First-principles data

formula; space group; case; theory; remark; result; experiment
NbLaBa₂O₆; #12; -; r2SCAN+rVV10; -; Debye temperature from elastic wave velocities 347.4 K; -
SnFeOs₂; #225; -; PBEsol; -; atomic volume 14.8 Å³ per atom; -
AlZnIr₄B₄; #12; -; PBE; doubtful: it includes the strain energy of another functional's geometry; E_f -0.36 eV per atom; -
L12 PdAu3; Pm-3m; +3% uniaxial strain along [001], other dimensions held; PBE+SOC; doubtful; DOS within ~0.2 eV of EF 0.348 states/eV per atom; -
clinopyroxene FeCaSi₂O₆; -; +2% biaxial strain in the (100) plane, other dimensions held; PBEsol; -; calculated energy band gap 0.19 eV; -
WSeS; P-6m2; +2.4% biaxial strain in the (0001) plane; GFN1-xTB (tight binding); -; "direction-averaged hole mass mh (harmonic mean) 0.663 m_e; strain-induced change in total energy 13.49 meV/atom; ⟨σ∥⟩ (tension positive) 4.842 GPa"; -
2H-aluminium nitride; -; -0.8% biaxial strain in the (0001) plane; AM05; without LO-TO splitting; top zone-centre optical mode 725 1/cm; AlN (F-43m): highest zone-centre phonon = 646 cm⁻¹ (film, infrared spectroscopic ellipsometry)
VMnO₂S₂; #6; at 8 GPa; PW91; doubtful; atomic volume 12.7 Å³ per atom; -
4H-carborundum; -; started as P63mc; PBE; doubtful: it includes the strain energy of another functional's geometry; E_f -0.27 eV per atom; formation enthalpy = -66.6 kJ/mol (4H)
Mo2S3Te; P3m1; -; PBE; doubtful: it includes the strain energy of another functional's geometry; E_f -0.68 eV per atom; -
wurtzite InSb; P63mc; +1.6% biaxial strain in the (0001) plane; PBEsol0; -; calculated lowest direct band-gap energy E_dir 0.595 eV; unstrained InSb (zinc blende, F-43m): band gap = 0.24 eV
boron nitride; #216; at 1.5 GPa; PBEsol; -; atomic volume 5.8 Å³ per atom; BN (F-43m) at ambient pressure: volume = 5.91 Å³/atom (diffraction)